Computed values

According to DFT (PBE), RuV₃O₈ in Cmmm (-0.5% strain applied along the [001] axis) (remark: doubtful) has a magnetic moment of 0.07 Bohr magnetons per atom.

At the PET-OMAD-S (machine-learned potential) level, Ta2W2Ge3Si5 in Pm (+1.2% uniaxial strain along [001]) shows a strain energy of 2.354 meV per atom and a uniaxial tensile stress (negative in compression) of 4.175 GPa.

According to MACE-MPA-0 (machine-learned potential), PdPtS₂ in Pmmm (Pmmm-ordered, unlike-pair fraction 33%) has a total-energy difference E − E(ordered Pmm2) of 4.971 meV per atom.

According to WC, Sr2TiSnO6 in P4/mmm has a calculated minimum direct band gap of 3.001 eV.

At the DFT (PBE) level, CdMgSSe in P3m1 (+0.5% strain applied along the [11̄00] axis) shows a volume per atom of 26.3 Å³/atom.

At the DFT (PBE) level, Co₁₂ZnAl₃ in P4/mmm shows a volume per atom of 11.4 Å³/atom.

At the DFT (PBEsol) level, HfTiRu₂O₈ in P2/m shows a mass density of 7.043 g/cm³, an average nearest-neighbour interatomic distance of 1.975 Å, a cell parameter a of 4.608 Å, a lattice constant b of 3.090 Å, a c-axis lattice parameter of 9.214 Å and a β (conventional cell) of 90.08 °.

At the DFT (PBE) level, wurtzite InSb (Cmc2₁ starting structure) shows a mass density of 5.377 g/cm³, an average nearest-neighbour interatomic distance of 2.871 Å, a cell parameter a of 4.681 Å, a c-axis lattice parameter of 7.699 Å and a shortest In nearest-neighbor distance of 2.871 Å. In the lab, InSb (P63mc) shows a = 4.571, c = 7.522 Å (nanostructure, X-ray diffraction). In the lab, InSb (cubic -43m, F-43m) shows a density of 5770 kg/m³.

At the DFT (PBEsol) level, Ti₂Zr₃O₁₀ in R3̄m (at 2 GPa) shows a CBM effective mass of 1.30 m_0.

At the EAM (force field) level, Ta4Co7Cu in C2/m (+0.5% biaxial strain in the (100) plane) shows a volume per atom of 13.1 Å³/atom.

According to LAK, Cd3S2Te in C2/m (+0.75% shear strain between [010] and [100]) has a density of states within about 0.4 eV of the Fermi energy of 0.082 states/eV per atom.

At the RPBE level, TaN in P6₃/mmc shows a density of states within about 0.2 eV of the Fermi energy of 0.270 states/eV per atom.

At the DFT (PBEsol) level, InAsO₄ in P3₁21 shows a CBM effective mass of 0.37 m_0.

According to PBE+D3, MgZn5O6 in R3 (remark: doubtful: it includes the strain energy of another functional's geometry) has a ΔE_f of -1.65 eV/atom.

At the SevenNet-l3i5 (machine-learned potential) level, B2AlSb3 in Imm2 shows a Debye temperature (elastic) of 304.3 K.

At the DFT (PBEsol) level, Ga₂AlBN₄ in Cm (remark: without LO-TO splitting) shows a highest Γ-point phonon frequency of 814 cm⁻¹.